Computed values

With HSE06@PBE, we obtain for KMgBi (space group #129) a computed energy gap of 1.07 eV. Measurements on KMgBi (P4/nmm) find a band gap of 0.02 eV (single crystal, 5.2 K, scanning tunnelling spectroscopy).
Calculations on PtMg (space group #198) with DFT-LDA yield an enthalpy of formation of -0.70 eV atom⁻¹. When PtMg (P213) is measured, the formation enthalpy is -0.816 eV per atom (give or take 0.022, at 298 K, by solution calorimetry).
With PET-OMAD-S (machine-learned potential), we obtain for nickeline (nickel arsenide) (space group #194) (external pressure of 4 GPa) an average volume per atom of 13.6 Å^3/atom. In experiments on NiAs (P63/mmc) at ambient pressure, the volume is 14.07 Å³/atom (diffraction).
Calculations on hcp cadmium metal with PW91 yield an average volume per atom of 22.1 Å^3/atom. Measurements on it find a volume of 21.59 Å³/atom (diffraction).
With MACE-MPA-0 (machine-learned potential), we obtain for GaB2N2P (space group #156) an elastic stiffness constant C44 of 98.37 GPa, a polycrystalline Poisson's ratio ν (Hill average) of 0.312, an empirical Vickers hardness estimate of 11.87 GPa, a longitudinal sound speed in the polycrystalline material of 8.245 km s⁻¹, a polycrystalline transverse sound velocity of 4.309 km s⁻¹ and an elastic-constant Debye temperature TD of 670.0 K.
With r2SCAN meta-GGA, we obtain for alpha-molybdenum diboride (space group #191) (fixed NbB2 cell) an elastic-constant Debye temperature TD of 685.0 K. As measured, unstrained MoB2 (phase not stated) has a Debye temperature of 534 K (calorimetric, low temperature, acoustic modes only convention, low-temperature heat capacity).
With LAK, we obtain for LiAu3 (space group Pm-3m) a DOS near EF (about ±0.2 eV) of 0.308 states/eV per atom and an average vF of 9.347 10⁵ m/s.
With DFT (PBEsol), we obtain for TiGa2 (space group P6/mmm) a DOS near EF (about ±0.2 eV) of 0.891 states/eV per atom, an average vF of 2.662 10⁵ m/s, a spin polarization near the Fermi level of 26.20 % and a largest atomic spin magnetic moment of 0.273 μ_B.
Calculations on Cr3Mo (space group #225) with DFT (PBEsol) yield a crystallographic density Dx of 8.546 g/cm^3, an average nearest-neighbor distance ⟨dNN⟩ of 2.514 angstrom, an a-axis length of 5.807 angstrom, an average distance from Cr to its 8 nearest neighbors of 2.514 angstrom and an average distance from Mo to its 8 nearest neighbors of 2.514 angstrom.
Calculations on 2H-SiC (space group P63mc) (+2% biaxial strain in the (0001) plane) with DFT (PBE) yield an average volume per atom of 10.9 Å^3/atom. Experimentally, unstrained SiC (P63mc) has a volume of 10.34 Å³/atom (diffraction).
With PBE+D3(BJ), we obtain for wurtzite boron phosphide (space group #186) (external pressure of 4 GPa) an orientationally averaged effective hole mass (harmonic average) of 0.368 m_0.
Calculations on LaAl2Ge2 (space group #164) (uniaxial ε_[0001] = +2%, ε⊥ = 0) with DFT (PBEsol) yield an average nearest-neighbor distance ⟨dNN⟩ of 2.672 angstrom, a smallest first-neighbour distance of lanthanum of 3.123 angstrom and a first-shell La bond distance (max.) of 3.123 angstrom.